Computed values

2H-carborundum, Ga replacing Si ($\mathrm{Ga_{Si}}$), 1 out of 18
functional: WC
calculated largest gap near E$_F$: 2.118 eV
calculated energy gap between occupied and unoccupied states: 0.000 eV
experiment: undoped SiC (2H, P63mc): band gap = 3.3 eV

CsSbF$_6$ (caesium hexafluoroantimonate) (R$\bar{3}$), (11$\bar{2}$0) slab, 4.1 Å slab
functional: PBE
calculated energy band gap: 5.30 eV

Y2Sc2AlN5 (R-3m), neutral Sc-on-Y antisite, 30-atom cell, from the pure elements
functional: PBEsol
ΔE$_f$: -0.60 eV

GeSiO4 (C2221), N substituting for O (site 1 of 2), 1 in 16
functional: MACE-MPA-0 (machine-learned potential)
energy of substitution: 4.88 eV

NbOI$_2$ (niobium oxydiiodide) (C2)
functional: r²SCAN+rVV10
atomic volume: 27.1 Å3/atom

Hf$_4$S$_2$Se$_3$Te$_3$ (P3m1), neutral Hf-site vacancy ($\mathrm{V_{Hf}}$) (site 4 of 4), 36-atom simulation cell, with respect to the elemental phases
functional: r²SCAN+rVV10
remark: doubtful: it includes the strain energy of another functional's geometry
ΔE$_f$: 5.01 eV

Sn3Se2S4 (P-1)
functional: MACE-MPA-0+D3(BJ) (machine-learned potential)
E$_{form}$: -0.51 eV per atom

WSSe (P3m1), sheet, 2 layers
functional: PBE+D3(BJ)
calculated energy band gap: 1.03 eV
experiment: WSSe (P3m1): optical gap = 1.9 eV (film, 1 layer, 0 K, photoluminescence)

AuCuSb (Pmm2)
functional: PET-OMat-S (machine-learned potential)
atomic volume: 19.1 Å3/atom

In$_9$AlGa$_2$N$_{12}$ (P31m)
functional: PBEsol
crystal density: 6.617 g cm⁻³
mean nearest-neighbour (NN) spacing: 2.056 angstrom
cell parameter a: 5.949 angstrom
unit-cell parameter c: 11.20 angstrom
average distance from Al to its 4 nearest neighbors: 1.975 angstrom
average distance from Ga to its 4 nearest neighbors: 2.041 angstrom

GaSe (gallium monoselenide) (P6$_3$/mmc), (10$\bar{1}$0) slab, 13.3 Å slab
functional: PBE
mean nearest-neighbour (NN) spacing: 2.711 angstrom
slab thickness d between the centres of the outermost atoms: 12.06 angstrom
shortest interatomic contact: 2.649 angstrom

(0001) corundum-type diindium trioxide surface, 4.8 Å slab
functional: HSE06@PBE
electron affinity (EA): 3.90 eV
experiment: In2O3 (Ia-3): electron affinity = 4.5 eV

Bi$_2$O$_2$Se (bismuth oxyselenide) (I4/mmm), neutral Bi-site vacancy ($\mathrm{V_{Bi}}$), 25-atom supercell
functional: r²SCAN
remark: doubtful
net spin magnetisation per cell: 3 μ_B
maximum site-projected spin moment: 0.330 μ_B

HgMgS$_2$ (P3m1)
functional: LDA
m$_h$* (harmonic average over directions): 0.240 mₑ

NiAuSn$_6$Bi$_2$ (C2)
functional: r²SCAN
E$_{form}$: 0.04 eV per atom

WZrS$_3$Se (P3m1), neutral Zr antisite on the W site ($\mathrm{Zr_{W}}$), 24-atom simulation cell, with respect to the elemental phases
functional: PET-OMAD-S (machine-learned potential)
remark: doubtful: it includes the strain energy of another functional's geometry
ΔE$_f$: -1.89 eV

(100) CaZrAl$_2$Pb$_2$ surface (I4mm), 8.5 Å slab
functional: PBEsol
remark: doubtful: it includes the strain energy of another functional's geometry
surface formation energy: 0.98 J/m^2

(11$\bar{2}$0) AlB$_2$P$_2$Sb surface (P3m1), 7.2 Å slab
functional: PBE
surface formation energy: 0.75 J/m^2

(11$\bar{2}$0) In$_2$NP surface (R3m), 3.8 Å slab
functional: PBEsol
mean nearest-neighbour (NN) spacing: 2.174 angstrom
slab thickness d between the centres of the outermost atoms: 2.908 angstrom
shortest interatomic contact: 2.065 angstrom

α-quartz GeO2 (P3221), Bi substituting for Ge, 11.1% Bi
functional: HSE06@PBE
calculated largest gap near E$_F$: 2.198 eV
calculated energy gap between occupied and unoccupied states: 1.096 eV
net spin magnetisation per cell: 1 μ_B
maximum site-projected spin moment: 0.141 μ_B
experiment: undoped GeO2 (hexagonal, quartz type, P3121): band gap = 6.6 eV

InAlCTe (R3m), (11-20) surface, 3.9 Å film
functional: LDA
valence band maximum below the vacuum level: 5.13 eV

BaTeO3 (P21/m)
functional: WC
atomic volume: 18.2 Å3/atom
experiment: volume = 18.76 Å³/atom (diffraction)

(100) Co$_2$GeSi surface (P2$_1$), 18.1 Å slab
functional: LDA
workfunction: 4.81 eV

ZnHgSeTe (R3m)
functional: HSE06
calculated energy band gap: 0.22 eV